Computed values

According to PBE0@PBE, CdSnSiGeO7 in No. 1 ((001)-plane biaxial strain: +2%) has a calculated lowest direct band-gap energy E_dir of 4.544 eV. At the GGA-PBE level, Sr4Co5As5 in No. 63 shows a net spin moment of 0.11 μ_B/atom. According to GGA-PBEsol, Pb3S2Se in No. 164 has a VRH shear modulus G of 32.06 GPa, a VRH Young's modulus of 81.19 GPa, a second-order elastic constant C11 of 98.83 GPa, a second-order elastic constant C12 of 30.09 GPa and a second-order elastic constant C13 of 45.15 GPa. According to GGA-PBEsol, RbSr2AsI2 in No. 187 has a calculated lowest direct band-gap energy E_dir of 0.822 eV. According to HSE06, an atomically thin sheet of PtSe2 (biaxially strained in plane by +1.2%) has a calculated lowest direct band-gap energy E_dir of 1.951 eV. According to r²SCAN+SOC, InSb in No. 225 (with the lattice vectors of InAs) has a K0 of 137 GPa. Measurements on unstrained InSb (zincblende, F-43m) find a bulk modulus of 47 GPa. At the revPBE level, TlO4Cl in No. 216 shows a calculated lowest direct band-gap energy E_dir of 4.714 eV. At the MACE-MPA-0 (machine-learned potential) level, NbRh6Ge6 in No. 191 (remark: without LO-TO splitting) shows an ω_max(Γ) of 300 1/cm. At the WC level, LaZn2GaAs in P4/nmm shows an electronic density of states near the Fermi level (within about 0.2 eV) of 0.281 states/eV per atom. According to GGA-PBE, an atomically thin sheet of Bi2Te3 has an in-plane ⟨Y2D⟩ of 55.25 N/m. At the MACE-MPA-0 (machine-learned potential) level, IrCu2Ni in No. 156 shows an average volume per atom of 12.6 Å³ per atom. At the r²SCAN+D3(BJ) level, YCl in No. 166 shows an average volume per atom of 28.0 Å³ per atom. According to r²SCAN, ordered PbTe0.5S0.5 in No. 8 has a ⟨dNN⟩ (Pb site, 4-fold coordination) of 3.063 Å. According to GGA-PBEsol, EuYRu4Al6 in No. 191 has an average volume per atom of 17.0 Å³ per atom. At the GGA-PBEsol level, CdHfAs2O8 in No. 119 ((001)-plane biaxial strain: -1.6%) shows an average volume per atom of 11.9 Å³ per atom. At the GGA-PBE level, TiWN2 in No. 156 shows an average volume per atom of 12.0 Å³ per atom. At the r²SCAN level, La2BiF2Cl in P4mm shows an average volume per atom of 22.8 Å³ per atom. According to GGA-PBEsol, Ru has an average volume per atom of 13.3 Å³ per atom. In the lab, it shows a volume of 13.57 Å³/atom (diffraction). At the PET-OMat-S (machine-learned potential) level, BaSn in No. 63 shows a ΔHf of -0.71 eV atom⁻¹. At the GGA-PBEsol level, Ta3WC4 in No. 221 shows a Poisson's ratio (Voigt–Reuss–Hill average) of 0.225, a polycrystalline longitudinal sound velocity of 6.725 km s⁻¹, an aggregate shear-wave velocity VS of 4.004 km s⁻¹ and a Debye temperature (elastic) of 597.9 K. At the r²SCAN level, wurtzite CdO shows an average volume per atom of 16.5 Å³ per atom. Experimentally, CdO (Fm-3m) has a volume of 12.95 Å³/atom (diffraction). According to r²SCAN, Pd2Ni2GeSi3 in No. 6 ((010)-plane biaxial strain: -0.75%) has an average volume per atom of 13.7 Å³ per atom. According to PBE0@PBE, ordered Ge0.3125Si0.6875 in No. 6 ((001)-plane biaxial strain: +0.5%) has a calculated band gap of 1.66 eV. At the optB88-vdW level, K6NI3 in No. 225 (remark: doubtful: it includes the strain energy of another functional's geometry) shows a ΔHf of -0.94 eV atom⁻¹. At the r²SCAN level, AuGaO2 in No. 156 (with the lattice vectors of AgGaO2) shows a mean Fermi speed of 1.375 10⁵ m/s. According to Stillinger-Weber (force field), Cd2Zn6S5Se3 in No. 156 ((11-20)-plane biaxial strain: +1%) has an elastic strain energy of 1.801 meV atom⁻¹ and an average in-plane stress (σxx + σyy)/2 (tensile > 0) of 1.285 GPa. At the PBE+D3(BJ) level, Ti2N2ClBr in No. 25 shows a distance from nitrogen to the furthest atom in its first coordination sphere of 2.002 Å. At the optB88-vdW level, cubic perovskite KPbCl3 shows a second-order elastic constant C44 of 3.09 GPa, a Poisson's ratio (Voigt–Reuss–Hill average) of 0.343, a polycrystalline longitudinal sound velocity of 3.383 km s⁻¹, an aggregate shear-wave velocity VS of 1.652 km s⁻¹ and a Debye temperature (elastic) of 166.6 K. According to RPBE, wurtzite GaP in No. 186 ((0001)-plane biaxial strain: -1.5%) has a calculated band gap of 1.49 eV. In experiments on GaP (wurtzite, P63mc), the band gap is 2.13 eV (nanostructure, 4 K). At the GGA-PBEsol level, cubic ZnS (strained +0.75% in shear between [001] and [110]) shows a min. optical phonon freq. at Γ (imag. as negative) of 279.8 1/cm, a one-third of the trace of the high-frequency dielectric tensor of 6.064 and a directionally averaged long-wavelength refractive index of 2.462. In the lab, unstrained ZnS (F-43m) shows an electronic permittivity of 5.13. In the lab, unstrained ZnS (zincblende, F-43m) shows a refractive index of 2.36 (single crystal, n0). At the GGA-PBEsol level, LuTlSe2 in No. 166 shows a density ρ of 8.330 g/cm^3, an average nearest-neighbour interatomic distance of 2.908 Å, an a-axis length of 4.025 Å, a lattice constant c of 22.91 Å and a ⟨dNN⟩ (Lu site, 6-fold coordination) of 2.798 Å. In the lab, it shows a = 4.11, c = 23.22 Å (α-NaFeO2 type). At the rVV10 level, GeBiGa3Te7 in No. 156 ((0001)-plane biaxial strain: +1.5%) shows a calculated band gap of 0.00 eV.